As substituting for O in HfO2 (P-3m1) (1 in 18) was studied in DFT (LDA) (remark: doubtful: it includes the strain energy of another functional's geometry), where its substitution energy equals 7.13 eV.
In the lab, InP (P63mc) shows a band gap of 1.42 eV (nanostructure, 300 K, photoluminescence). The (11-20) facet of wurtzite InP (P63mc) (4.1 Å thick layer) was studied in HSE06@PBE, where its calculated lowest direct bandgap equals 2.703 eV.
Within DFT-PBEsol, the (110) facet of LaIrP (I41md) (8.7 Å thick layer) is found to have a workfunction of 3.52 eV.
In the lab, the (110) surface of GaSb (F-43m) shows an ionisation energy of 4.76 eV (single crystal, (110) face, photoelectric threshold). The (110) surface of zinc-blende GaSb (F-43m) (13.2 Å film) was studied in revPBE, where its ionization potential equals 4.40 eV.
Within DFT-PBEsol, the (001) surface of Nb2MoSi6 (C222) (6.5 Å film) is found to have a density of electronic states g(E) within roughly 0.2 eV on either side of the Fermi level of 0.943 states/eV per atom.
Within DFT-PBEsol, ordered In0.5Al0.5As0.5Sb0.5 (R3m) is found to have a V/N of 28.5 Å³/atom.
Within PET-MAD-S 1.6+D3(BJ) (machine-learned potential), neutral antimony on the tellurium site (site 2 of 5) in ordered Sb2S0.5Te2.5 (P1) (30-atom host supercell, chemical potentials taken from the elemental phases) is found to have an E_form of 0.66 eV.
CoCuAl3 (P3m1) was studied in EAM (force field), where its V/N equals 15.7 Å³/atom.
Within DFT-r2SCAN, N substituting for O (4-fold site) in fergusonite YNbO4 (C2/c) (3.12% N) is found to have a net spin magnetic moment per cell of 1 μ_B and a max. atomic spin moment m_s of 0.577 μ_B.
Within SevenNet-l3i5+D3(BJ) (machine-learned potential), Hf2Sn6PS15 (C2/m) (middle dopant–dopant configuration) is found to have a pair interaction energy (negative = attractive) of 0.016 eV.
Within PBE+D3, the (100) facet of LiBaGaP2 (I-4m2) (4.0 Å thick layer) is found to have an EA of 2.64 eV.
The (11-20) facet of Y2ScAlO6 (P-6m2) (3.5 Å thick layer) was studied in DFT-r2SCAN (remark: doubtful: it includes the strain energy of another functional's geometry), where its surface energy equals 1.11 J/m².